We ran PBE on NaSmTe2 in Fd-3m and found that its cell volume per atom is 33 Å³/atom. We ran r2SCAN+U on Co3V2O8 in C2/m and found that its E_f is -1.9 eV per atom. We ran r2SCAN+U+rVV10 on MnNbBr6 in C2 and found that its volumetric mass density is 4.45 g/cc and its E_compound − E_competing phases is 37 meV/atom. When CrTiSbO6 in P42nm is calculated with r²SCAN, the net magnetic moment μ is 0.0 μ_B/atom. When NaIr2Si2 in I4/mmm (NM calculation) is calculated with r²SCAN, the E_f is -0.7 eV per atom. We ran PBE on NaLa2MnO6 in P21/c and found that its E_f is -2.5 eV per atom. We ran r²SCAN on Li2CoVO4 in R-3m and found that its maximum on-site magnetic moment is 1.37 μB and its volume magnetization μ_0M is 0.00 T. We ran r²SCAN on Ba3MoB2O9 in Cm and found that its elastic shear modulus is 30 GPa and its modulus of elasticity is 79 GPa. We ran an independent-particle absorption spectrum (r2SCAN+rVV10, shifted to HSE06's gap) on LuAlSe3 in Pnma (gap: HSE06, wavelength: 589, thickness: 500) and found that its theoretical absorption onset relative to the band gap is 0.31 eV, its RI at 589 nm is 2.48 and its birefringence at 589 nm is 0.094. When CrB-type LuGa is calculated with r²SCAN (remark: the magnetic order is undecided), the maximum on-site magnetic moment is 0.07 μB, the volume magnetization μ_0M is 0.05 T, the spin polarization ratio at the Fermi energy (absolute value) is 25 % and the E(lowest non-FM order) − E(FM) is 3 meV per magnetic atom. We ran r²SCAN on RbOH in P4mm and found that its net magnetic moment μ is 0.0 μ_B/atom. We ran r²SCAN on Mg5CdBi4 in R3m and found that its cell volume per atom is 29 Å³/atom. When CaFe5As3 in P21/m is calculated with r²SCAN, the cell volume per atom is 15 Å³/atom. In experiments on CaFe5As3 (P21/m), the volume is 14.78 Å³/atom (293 K, diffraction). We ran HSE06 on CsKSe in Pnma and found that its theoretical VBM–CBM gap is 3.0 eV. When MnFeO3 in Cc (start: r²SCAN) is calculated with G₀W₀@r2SCAN, the E_g (G0W0/r2SCAN) is 1.38 eV, the smallest same-spin direct gap from G0W0 on top of r²SCAN is 1.66 eV, the CBM spin splitting (G0W0, r²SCAN starting point) is 0.00 eV and the valence band edge spin splitting (G0W0 on r2SCAN) is 0.00 eV. When (CH5N)(S6)2 in P1 is calculated with rev-vdW-DF2, the E_f is 0.0 eV per atom. When CsVBr3 in Pm-3m is calculated with r2SCAN+rVV10, the cell volume per atom is 30 Å³/atom. Measurements on CsVBr3 (P63/mmc) find a volume of 31.36 Å³/atom (diffraction). We ran PBE on Li2MgGe in Fm-3m and found that its cell volume per atom is 16 Å³/atom. When VOF in P21/c is calculated with PBE, the bulk modulus B is 152 GPa. We ran r2SCAN+rVV10 on PuSbTe in P4/nmm and found that its cell volume per atom is 29 Å³/atom. We ran r²SCAN on Hf3Co2CuSn3 in P3m1 and found that its net magnetic moment μ is 0.1 μ_B/atom. We ran r²SCAN on Th4VS5 in R-3m and found that its bulk modulus B is 110 GPa. We ran r²SCAN on CaIrSi3 in I4mm and found that its E_f is -0.7 eV per atom. We ran spin-polarised G₀W₀@HSE06 on CrSbO4 in Cmmm and found that its energy of the lowest unoccupied d state relative to the CBM (G0W0 on HSE06) is 0.02 eV.